Computed values

- tetragonal double perovskite Ba$_{2}$YTaO$_{6}$, (100) surface plane, 5.9 Å slab: r²SCAN calculated minimum vertical band gap 3.991 eV; vs experiment: bulk Ba2YTaO6 (Fm-3m): band gap 4.6 eV (powder, diffuse reflectance)
- Ba1 Ga6 Mg2 (Immm): PET-OMat-S (machine-learned potential) (remark: without LO-TO splitting) highest optical phonon frequency at Γ 288 cm^-1